Tl2Hg3Se4 (C2/c): calculated and measured properties

Band gap: expt.: 1.57 eV (optical gap, at an unstated temperature) | calculated: r2SCAN 1.49 eV; r2SCAN+rVV10, corrected for spin-orbit coupling 1.33 eV; rev-vdW-DF2 0.91 eV; PBEsol 0.86 eV; r2SCAN+D3 1.40 eV; mBJ 1.62 eV; r2SCAN, corrected for spin-orbit coupling 1.47 eV; PBE0 2.67 eV; LDA 0.74 eV; GLLB-SC, on the r2SCAN+rVV10 structure 1.88 eV; PBE 1.24 eV; r2SCANh 2.02 eV; r2SCANh, on the r2SCAN+rVV10 structure 1.86 eV; HSE06 1.80 eV
Volume: expt.: 27.26 Å³/atom (293 K, diffraction) | calculated: rev-vdW-DF2 28.41 Å³/atom; r2SCANh 29.32 Å³/atom; r2SCAN 29.29 Å³/atom; vdW-DF3-opt2 28.03 Å³/atom; PBE 31.76 Å³/atom; BEEF-vdW 33.35 Å³/atom; HSEsol 27.64 Å³/atom; PBE0 30.61 Å³/atom; OFR2 27.69 Å³/atom; r2SCAN+D3 28.01 Å³/atom; PBEsol 27.12 Å³/atom; HSE06 30.85 Å³/atom; HSE06+D3 26.53 Å³/atom; LDA 25.62 Å³/atom